DFT results

compound & space group & case & theory & remark & result & experiment \\
\hline
Fe2CoPd & P4/mmm & (110) surface, 3.9 Å film & DFT-PBE & - & mean NN distance 2.410 Å; film thickness (nucleus to nucleus) 1.956 Å; shortest interatomic distance 2.331 Å & - \\
NbS$_4$Se$_4$W$_3$ & - & sheet & DFT-r2SCAN & - & theoretical band gap 0.00 eV & - \\
Ga2PAs & P3m1 & (11-20) surface, 5.9 Å film & DFT-PBE & - & ionisation energy 5.44 eV & - \\
rhombohedral Si$_3$Sn & R3m & - & PBE0@PBE & - & theoretical largest energy gap near the Fermi level 1.287 eV; theoretical energy separation between the highest filled and lowest empty states 1.287 eV & - \\
MoSSe & - & sheet & optB86b-vdW & doubtful & electron affinity (EA) 3.90 eV & - \\
SnSi4Ge5 & Cm & - & DFT-PBEsol & - & lattice parameter a 13.26 Å; lattice parameter b 4.000 Å; c 9.796 Å & - \\
rhombohedral Al$_3$O$_6$Sc & R3 & $\mathrm{Lu_{Sc}}$ center, 1 in 4 & DFT-HSE06 & - & theoretical largest energy gap near the Fermi level 7.018 eV; theoretical energy separation between the highest filled and lowest empty states 7.018 eV & - \\
trigonal Al$_2$GaInO$_6$ & P$\bar{3}$m1 & - & DFT-PBEsol & - & theoretical largest energy gap near the Fermi level 2.617 eV; theoretical energy separation between the highest filled and lowest empty states 2.617 eV & - \\
Ge4SSeTe2 & Cm & (010) surface plane, 6.0 Å film & HSE06@PBE & - & electron affinity (EA) 3.98 eV & - \\
orthorhombic Al$_2$Ga$_2$InP$_5$(100) surface & Imm2 & 5.8 Å film & PET-OMAD-S (machine-learned potential) & - & surface energy per unit area 0.93 J m⁻² & - \\
vacancy-ordered double perovskite Rb2PtCl6 & Fm-3m & - & MACE-MPA-0 (machine-learned potential) & - & E$_{form}$ -1.36 eV/atom & formation enthalpy = -1245.6 kJ/mol (298 K) \\
rhombohedral CdCl$_2$ & R$\bar{3}$m & sheet, 5 layers & PBE+D3(BJ) & - & mean NN distance 2.656 Å; thickness excluding van der Waals radii 26.41 Å; mean interlayer distance 5.875 Å & - \\
TiSi2-type Ge$_2$Ti(001) surface & - & 6.6 Å film & DFT-r2SCAN & - & electron work function 4.03 eV & - \\
AlP & - & (110) film, about 12 Å thick, with N for the outermost P & DFT-r2SCAN & - & ionisation energy 4.94 eV & - \\
orthorhombic Al$_4$As$_2$PSb & Pmm2 & neutral $\mathrm{P_{Al}}$ center (next to 2 As, 1 P and 1 Sb), 32-atom cell, from the pure elements & DFT-PBEsol & - & formation enthalpy 2.41 eV & - \\
Be3ZnS2Se2 & R3m & (11-20) surface, 5.4 Å film & WC & - & theoretical lowest direct band-gap energy E$_{dir}$ 1.710 eV & - \\
rhombohedral As$_6$Ga$_3$In$_4$P & R3m & $\mathrm{Pb_{In}}$ center (site 1 of 4), 8.33% Pb & DFT-PBE & - & theoretical energy separation between the highest filled and lowest empty states 0.000 eV & - \\
monoclinic BiSbTe$_3$ & Cm & - & DFT (LDA) & doubtful: the gap is so narrow that the bands may be crossed or inverted & theoretical band gap 0.02 eV & - \\
hieratite (F$_6$K$_2$Si) & - & - & SevenNet-l3i5 (machine-learned potential) & - & average volume per atom 15.6 Å³ per atom & volume = 14.99 Å³/atom (diffraction) \\
rhombohedral BGaP$_2$(11$\bar{2}$0) surface & R3m & 5.2 Å film & HSE06@PBE & - & ionisation energy 4.56 eV & - \\
wurtzite ZnO & P63mc & (10-10) surface, 11.4 Å film & DFT-PBE & - & electron affinity (EA) 4.91 eV & electron affinity = 4.6 eV ((10-10) face) \\
InS$_2$Tl-II & R$\bar{3}$m & - & DFT-PBEsol & - & average volume per atom 23.3 Å³ per atom & volume = 23.39 Å³/atom (diffraction) \\
tetragonal BiIO & - & sheet, 1 layer & HSEsol & - & ionisation energy 6.97 eV & - \\
orthorhombic Hf$_2$YZr & Pmm2 & - & TPSS & - & density of states N(E) averaged over approximately E$_F$ ± 0.4 eV 0.968 states/eV per atom & - \\